Simulation summary

When Ga(Pb) in PbB4O7 (#31) (substitution level 1/4) is calculated with LDA (remark: doubtful: it includes the strain energy of another functional's geometry), the substitution energy is 1.50 eV.
We ran r2SCAN on the (110) Rh7V3 surface (#12) (14.5 Å thick) and found that its work function is 4.62 eV.
When neutral Y(Ca) in InAgYCa (#216) (32-atom supercell, referenced to the pure elements) is calculated with r²SCAN+D3(BJ)-ATM, the formation energy is -0.25 eV.
When Cr(Pt) in MnPt (#123) (substitution level 1/16) is calculated with LDA, the density of states within about 0.4 eV of the Fermi level is 0.822 states/eV per atom, the spin polarisation near the Fermi level is 5.78 %, the net spin moment of the cell is 3.203 μB and the largest spin moment on one atom is 3.183 μB.
When a 2D slab of SbSe2 (#164) (3L) is calculated with r²SCAN+D3(BJ), the work function is 5.42 eV.
We ran OFR2 on V5MoMn4 (P4/mmm) and found that its density of states within about 0.2 eV of the Fermi level is 0.569 states/eV per atom.
We ran MACE-MPA-0 (machine-learned potential) on the (100) surface of orthorhombic LaYO3 (Pnma) (6.0 Å film) and found that its surface energy is 0.93 J/m².
We ran WC on PtNi3 (#194) (remark: doubtful: it includes the strain energy of another functional's geometry) and found that its formation energy is -0.04 eV per atom.
When Pb(Sn) in SnSbAs2 (#160) (substitution level 1/7) is calculated with r²SCAN+SOC, the density of states within about 0.4 eV of the Fermi level is 0.395 states/eV per atom.
When the (11-20) GeS surface (#160) (5.6 Å thick) is calculated with PBEsol, the ionization energy is 4.71 eV. As measured, GeS (orthorhombic layered, Pnma) has an ionisation energy of 5.74 eV (XPS).
When GaBAl3N5 (#8) is calculated with PBEsol, the static dielectric constant is 21.1.
We ran vdW-DF2 on Mn2CoGe (F-43m) (remark: doubtful) and found that its theoretical band gap is 0.00 eV.